{"compound": "MgCd2PAs", "space_group": "P3m1, #156", "method": "DFT-PBEsol", "remark": "doubtful: the gap is so narrow that the bands may be crossed or inverted", "calculated smallest direct gap [eV]": 0.153}
{"compound": "vacancy-ordered double perovskite Cs2SnI6", "system": "(111) surface, 13.9 Å film", "method": "DFT (LDA)", "calculated smallest direct gap [eV]": 0.353}
{"compound": "2H-SiC", "space_group": "P6_3mc, #186", "system": "(11-20) surface, 6.2 Å film, hydrogen-capped", "method": "HSE06@PBE", "calculated smallest direct gap [eV]": 4.435, "expt.": "bulk SiC (3C, F-43m): smallest direct gap = 6.0 eV (298 K)"}
{"compound": "Pb4SnTe5", "space_group": "R-3m, #166", "system": "(11-20) surface, 9.1 Å film", "method": "DFT-PBEsol", "calculated smallest direct gap [eV]": 0.732, "expt.": "Pb0.8Sn0.2Te (alloy, Fm-3m): band gap = 0.21 eV (300 K, p-type, electrolyte contact, near-surface region, capacitance-voltage extrapolation)"}
{"compound": "α-cristobalite SiO2", "space_group": "P4_12_12, #92", "method": "GLLB-SC", "calculated smallest direct gap [eV]": 9.742, "expt.": "SiO2 (P42/mnm): optical gap = 8.75 eV (single crystal, 290 K, optical absorption threshold)"}
{"compound": "Ga2AlAsSb2", "space_group": "Imm2, #44", "system": "(100) surface, 6.4 Å film", "method": "DFT-PBE", "remark": "doubtful: the gap is so narrow that the bands may be crossed or inverted", "calculated smallest direct gap [eV]": 0.405}
{"compound": "BaHfN2", "space_group": "R3m, #160", "method": "DFT-PBEsol", "calculated smallest direct gap [eV]": 2.280, "expt.": "BaHfN2 (P4/nmm): smallest direct gap = 2.18 eV (298 K, diffuse reflectance)"}
{"compound": "InAlO3", "space_group": "R3c", "method": "DFT-HSE06", "calculated smallest direct gap [eV]": 4.131}